Task: estimate the HSE06 result for YBiTe3 (space group R3m).
Answer: calculated minimum direct band gap 1.41 eV and calculated Eg^SOC 0.13 eV

Task: estimate the r²SCAN+U result for Y2V2O7 (space group Fd-3m).
Answer: calculated minimum direct band gap 0.65 eV

Q: What does r²SCAN+rVV10 give for AgMg2AlSe4 (space group Pmn2_1)?
A: The calculated minimum direct band gap is 2.55 eV.

Task: estimate the HSE06 result for KBBr3 (space group P2_1/c).
Answer: calculated minimum direct band gap 5.78 eV

Task: estimate the HSE06 result for CaAg2Te2 (space group P-3m1).
Answer: calculated minimum direct band gap 1.79 eV

Q: What does HSE06 give for Li2C6H4O8S2·4H2O (space group P-1)?
A: The calculated minimum direct band gap is 4.37 eV.

When DyNbO4 (monoclinic fergusonite, C2/c) is measured, the band gap is 4.9 eV (powder, 300 K, diffuse reflectance).
Task: estimate the HSE06 result for tetragonal DyNbO4 (remark: 4f levels left out).
Answer: calculated minimum direct band gap 5.63 eV

Task: estimate the r²SCAN+rVV10 result for BeAl2SiN4 (space group I-4).
Answer: calculated minimum direct band gap 3.99 eV